Formula	Symmetry	Case	Theory	Remark	Valence band maximum below the vacuum level [eV]	observed
BAs	Fmm2	nanosheet, layer count 1	DFT (r2SCAN)	-	5.16	-
tetragonal LaOCl	P4/nmm	(100) surface, 12.4 Å film	DFT (r2SCAN)	-	5.88	-
rutile TiO2	P42/mnm	(100) surface, 9.2 Å film	PW91	-	7.75	TiO2 (P42/mnm): ionisation energy 7.36 eV (single crystal, (001) face, photoelectron spectroscopy)
CoNiBr4	C2/m	nanosheet, thickness of 2 layers	HSEsol	-	7.24	-
Sb2Te2Se	-	nanosheet	HSE06@PBE	-	5.19	-
SnGeO2	-	nanosheet	hybrid DFT (HSE06)	-	6.08	-
GeAsSe	-	neutral Se vacancy defect (VSe) in a sheet, calculated in a cell of 24 atoms	DFT-PBEsol	doubtful	5.63	-
Pb4SnSe5	R-3m	(010) surface, 4.3 Å film	DFT-PBE	-	4.60	-
Na3BiO4 (100)	I-42m	13.1-Å-thick slab	HSE06@PBE	-	7.15	-
chalcopyrite CdGeAs2	I-42d	(110) surface, 4.2 Å film	DFT (LDA)	-	5.52	-
Si2CGe (11-20)	P3m1	6.9-Å-thick slab	DFT (r2SCAN)	-	4.62	-
SnPt2S2Se4	C2	sheet, 2 layers	DFT-PBEsol	-	5.78	-
I-Cu2WS4	-	nanosheet, thickness of 2 layers	rev-vdW-DF2	-	5.87	-
In2PAs (11-20)	P3m1	10.7-Å-thick slab	DFT-PBE	-	5.13	-
anatase-type ZrO2 (110)	-	4.2-Å-thick slab	DFT (LDA)	-	5.58	-
Sn (0001)	P63/mmc	H-passivated thin film, t = 3.8 Å	RPBE	-	4.80	-
In2AsSb (11-20)	P3m1	9.0-Å-thick slab	DFT (r2SCAN)	-	5.12	-
BiSbSeTe2	R3m	nanosheet, thickness of 2 layers	PBE+D3	doubtful	4.92	-
MgHgBr4	-	sheet	DFT-PBE	-	7.00	-
MgTa2O6	P42/mnm	(100) surface, 4.7 Å film	HSE06@PBE	-	9.31	-
Ge5SiP6	Cm	nanosheet, thickness of 2 layers	HSE06@PBE	-	5.21	-
alpha-quartz SiO2	P3121	(0001) surface, 12.7 Å film	HSE06@PBE	-	9.74	SiO2 (amorphous): ionisation energy 9.4 eV
LaSO (110)	Cmce	5.4-Å-thick slab	PBE0@PBE	-	5.09	-
In3PAs2 (11-20)	P3m1	4.3-Å-thick slab	DFT-PBE	-	5.10	-
zinc-blende AlAs (110)	-	10.1-Å-thick slab	DFT-PBEsol	-	5.36	AlAs (F-43m): ionisation energy 6 eV
orthorhombic CsPbBr3 (010)	Pnma	6.8-Å-thick slab	hybrid DFT (HSE06)	-	6.53	CsPbBr3 (Pnma): ionisation energy 5.91 eV (film, UPS)
hexagonal perovskite CsMgCl3 (11-20)	-	11.2-Å-thick slab	DFT-PBE	-	6.76	-
β-CuCl (11-20)	-	3.7-Å-thick slab	RPBE	-	4.72	-
BiSbIBr5	-	sheet	DFT-PBE	doubtful	6.80	-
GeSi2N4 (010)	P21/m	5.9-Å-thick slab	HSE06@PBE	-	7.02	-
CrCl3	-	nanosheet	DFT-PBE	-	6.54	-
Mg2Zn3S3Se2 (11-20)	R3m	5.9-Å-thick slab	DFT-PBEsol	-	6.05	-